- Sn<sub>3</sub>S<sub>4</sub>Se<sub>2</sub>, two-dimensional crystal, under an in-plane biaxial strain of +1.5%: r²SCAN hole mass (harmonic mean over directions) 0.441 m_e, energy relative to the unstrained cell 4.900 meV/atom, mean in-plane stress, positive in tension 1.308 N/m
- TaV2Si6 in C222, at 5 GPa: PBEsol volume 12.8 Å³/atom
- rhodium copper germanide Rh<sub>2</sub>CuGe in Fm-3m, No. 225: PBEsol+DMFT largest lasting moment of a d shell in the paramagnet 0.044 μB, largest instantaneous moment of a d shell 1.164 μB, mass enhancement of the quasiparticles 1.127
- CaLa2Nb2O9 in I4/mmm: PBEsol calculated band gap 1.51 eV
- M'-yttrium orthotantalate in P2/c, No. 13: r²SCAN volume 12.3 Å³/atom; vs experimental value: volume 12.21 Å³/atom (diffraction)
- 9R-zinc monosulfide: SOGGA calculated band gap 2.18 eV; vs experimental value: ZnS (sphalerite, F-43m): band gap 3.6 eV
- Pb<sub>2</sub>CdSnSe<sub>2</sub>S<sub>2</sub> in Pm, No. 6: PBEsol formation energy -0.49 eV/atom
- PbHOBr in P6<sub>3</sub>mc, No. 186: MACE-MPA-0 (machine-learned potential) elastic constant C44 10.75 GPa, Poisson's ratio (Hill average) 0.359, longitudinal speed of sound in a polycrystal 2.979 km/s, transverse speed of sound in a polycrystal 1.398 km/s, elastic Debye temperature 169.6 K
- hafnium molybdenum platinum sulfide HfMoPtS<sub>6</sub> in Cm, No. 8: rVV10 bulk modulus 43 GPa
- copper zinc tin oxide Cu<sub>2</sub>ZnSnO<sub>4</sub> in P-1, No. 2, ordered, space group P-1: BLYP (remark: doubtful: it includes the strain energy of another functional's geometry) energy relative to the C2/m order -0.932 meV/atom
- Lu2Ni4InSi3 in P-4m2: r²SCAN reflectance at 589 nm 44.76 %, refractive index at 589 nm 2.477, refractive index at 193 nm 1.832, extinction coefficient at 193 nm 2.298
- tungsten titanium selenide WTiSe<sub>4</sub> in Cmmm, No. 65: PBEsol+DMFT largest lasting moment of a d shell in the paramagnet 0.148 μB, largest instantaneous moment of a d shell 1.548 μB, mass enhancement of the quasiparticles 1.056
- aluminium(II) oxide in P4<sub>1</sub>2<sub>1</sub>2, No. 92, in the GaO lattice: HLE17 (remark: doubtful) hole mass (harmonic mean over directions) 2.882 m_e
- plutonium germanide PuGe<sub>2</sub> in P6/mmm, No. 191: MACE-MPA-0 (machine-learned potential) (remark: not the ground state) shear modulus (Hill average) 23.02 GPa, Young's modulus (Hill average) 63.39 GPa, elastic constant C11 120.3 GPa, elastic constant C12 102.2 GPa, elastic constant C13 62.94 GPa, elastic constant C33 98.91 GPa
- copper vanadium oxide CuVO<sub>3</sub> in Im-3, No. 204, ε<sub>biax</sub> = +0.8% in the (111) plane: PBEsol density of states within about 0.4 eV of the Fermi level 0.560 states/eV per atom, energy relative to the unstrained cell 1.061 meV/atom, mean in-plane stress, positive in tension 2.655 GPa
- gamma-iron disilicide, ε<sub>biax</sub> = +1.5% in the (111) plane: vdW-DF-cx density of states within about 0.2 eV of the Fermi level 0.868 states/eV per atom, mean Fermi velocity 4.006 10⁵ m/s, energy relative to the unstrained cell 3.118 meV/atom, mean in-plane stress, positive in tension 2.506 GPa
- K<sub>7</sub>Au<sub>5</sub>Sb<sub>4</sub>O<sub>16</sub> in P2, No. 3: SevenNet-0 (machine-learned potential) formation energy -1.21 eV/atom
- C9H8INO2S in P-1: r2SCAN+D3(BJ) lowest optical phonon at the zone centre (negative if imaginary) 36.00 cm⁻¹
- C18H10Te2 in P21/c: HSE06+D3(BJ) (remark: without LO-TO splitting) highest zone-center phonon frequency 3227 cm-1
- ordered GaSe<sub>0.5</sub>S<sub>0.5</sub> in R3m, No. 160, R3m ordering, 50% unlike pairs: HSE06+D3 density 4.382 g/cm³, mean distance to the nearest neighbour 2.374 Å, lattice constant a 7.363 Å, lattice constant c 24.26 Å
- intermetallic Ca<sub>3</sub>Ni<sub>8</sub>In in R3m, No. 160, P = 20 GPa: SG4 volume 12.6 Å³/atom
- dialuminium titanium pentaoxide in Pnnm, No. 58: r²SCAN mean electron effective mass 2.22 m_e
- intermetallic Fe<sub>2</sub>Pt in C2/m, No. 12, P = 6 GPa: PBEsol volume 12.5 Å³/atom
- Pd6Cu2B in Fm-3m, on the lattice of Pd6Ag2B: HSE06 calculated band gap 0.00 eV
- Nb3Al2 in P4/mbm, at 5 GPa: r²SCAN lattice constant a 6.930 Å, lattice constant c 3.454 Å, density 6.661 g/cm³, mean distance to the nearest neighbour 2.576 Å, shortest distance from Al to its first shell of neighbours 2.461 Å, longest distance from Al to its first shell of neighbours 2.737 Å
- strontium lead tin oxide Sr<sub>3</sub>PbSn<sub>2</sub>O<sub>9</sub> in P-3m1, No. 164: MS-PBEl calculated smallest direct gap 0.470 eV
- barium orthovanadate in R-3m, No. 166, ε<sub>biax</sub> = +1% in the (0001) plane: LDA calculated band gap 3.75 eV; vs experimental value: unstrained Ba3V2O8 (R-3m): band gap 3.8 eV (powder, diffuse reflectance)
- GeSiCSn in I2<sub>1</sub>2<sub>1</sub>2<sub>1</sub>, No. 24, uniaxial strain ε = -1% along [010]: evGW@r2SCAN calculated band gap 0.81 eV
- intermetallic Pd<sub>2</sub>AlSn in P2<sub>1</sub>/c, No. 14, uniaxial strain ε = -1.6% along [001]: r²SCAN volume 17.3 Å³/atom
- Sr2Sc2O5 in P4/mmm: LDA calculated band gap 1.96 eV
- D03 Fe<sub>3</sub>Ge: PBEsol density of states within about 0.2 eV of the Fermi level 0.761 states/eV per atom, mean Fermi velocity 2.717 10⁵ m/s, spin polarisation near the Fermi level -21.28 %, largest spin moment on one atom 2.523 μB, magnetocrystalline anisotropy (positive for an easy axis) 0.000 meV/atom, magnetocrystalline anisotropy per volume (positive for an easy axis) 0.000 MJ/m³; vs experimental value: Fe3Ge (Pm-3m): ordered moment 2.2 μB (for Fe, magnetization and Mossbauer spectroscopy)
- Ta4SiC2P in P-6m2: PET-OMat-S (machine-learned potential) shear modulus (Hill average) 117.1 GPa, Young's modulus (Hill average) 297.7 GPa, elastic constant C11 329.1 GPa, elastic constant C12 110.1 GPa, elastic constant C13 187.3 GPa, elastic constant C33 344.0 GPa